Simulation summary

1. Sc₃Al₂N₅ (010) (#71), slab thickness = 6.6 Å: DFT (PBE) calculated band gap Eg 0.8 eV
2. Ag2PdO2 (Immm), neutral Ag-on-Pd antisite, 35-atom cell: r2SCAN meta-GGA mean outward displacement of first-shell atoms from the defect site 0.236 Å, maximum atomic displacement in the host lattice 0.249 Å
3. In₂TeS (#31): DFT (PBEsol) heat of formation -0.4 eV atom⁻¹
4. BiSbSe₂Te (#160), 2D slab, 1L nanosheet: r2SCAN+D3(BJ) heat of formation -0.2 eV atom⁻¹
5. Be2BiI (P3m1), (11-20) surface, 6.2 Å film: DFT (PBE) (remark: doubtful: the cells may differ in a second way, such as a distortion that only some of them made, so their differences needn't come from the stated change) VBM depth below vacuum 4.2 eV
6. PbSnO₂ (#99): r2SCAN meta-GGA (remark: doubtful: it includes the strain energy of another functional's geometry) heat of formation -1.4 eV atom⁻¹
7. ZnSe: CHGNet 0.3.0+D3(BJ) (machine-learned potential) cell volume per atom 23 Å³/atom [experiment: volume = 22.76 Å³/atom (diffraction)]
8. hcp Cd (P63/mmc), (10-10) surface, 10.2 Å film: WC (remark: doubtful) density of states within about 0.2 eV of the Fermi energy 0.331 states/eV per atom